LDA run on Pt2S3Se3Sn [P3m1] finished: CBM effective mass = 0.48 m₀
PBEsol run on ordered Y2Se0.5Te2.5 [C2/m], -2.4% (010) biaxial strain finished: volume = 31.1 Å^3/atom
r²SCAN run on Co3Ge4Ni5 [P3m1] (remark: doubtful: a missing or small moment may come from starting with too little spin, or none) finished: formation energy = -0.13 eV/atom
r²SCAN run on cubic quadruple perovskite LaMn7O12, external pressure of 4 GPa finished: magnetization M = 1.40 μ_B/atom; vs experiment: LaMn7O12 (C2/m): net moment = 0.2 μB/atom (a remanent moment, at a low temperature, by magnetisation measurements, on a polycrystal)